Computed values

Within HSE06@PBE, a (110)-oriented surface of AgLiTe (F-43m, no. 216) (9.2 Å thick film) is found to have a computed band gap of 2.01 eV.
A freestanding sheet of BiInSb2Te6 was studied in GGA-PBEsol, where its computed band gap equals 0.36 eV.
A (110)-oriented surface of zinc-blende AlAs (F-43m, no. 216) (10.1 Å thick film) was studied in HSE06+D3(BJ), where its computed band gap equals 1.46 eV. Experimentally, bulk AlAs (zinc blende, F-43m) has a band gap of 2.2 eV (300 K).
Within vdW-DF-cx, a freestanding sheet of In4S2SeTe (Cm, no. 8) (2-layer stack) is found to have a computed band gap of 1.11 eV.
Ni2SiSnTi2 (Pmn21, no. 31) was studied in revPBE, where its computed band gap equals 0.00 eV.
Within GGA-PBE, a (110)-oriented surface of BCoFe (Fmmm, no. 69) (5.4 Å thick film) is found to have a computed band gap of 0.00 eV.
CdTe3Zn2 (I-4m2, no. 119) was studied in HSE06@PBE, where its computed band gap equals 1.87 eV.
A (0001)-oriented surface of Ir3Pt (P63/mmc, no. 194) (9.0 Å thick film) was studied in r²SCAN, where its computed band gap equals 0.00 eV.
Within r²SCAN, a freestanding sheet of CoTe2 (P-3m1, no. 164) (2-layer stack) is found to have a computed band gap of 0.00 eV. In experiments on bulk CoTe2 (Pnnm), the band gap is 0 eV (a metal, no gap).
AgLi2P (P63/mmc, no. 194) was studied in PW91, where its computed band gap equals 0.00 eV.
The (11-20) surface of Mg3STe2 (P3m1) (10.9 Å film) was studied in HSE06@PBE, where its computed band gap equals 3.08 eV.
The (100) surface of PbCd2S3 (Imm2) (4.2 Å film) was studied in GGA-PBE, where its computed band gap equals 2.54 eV.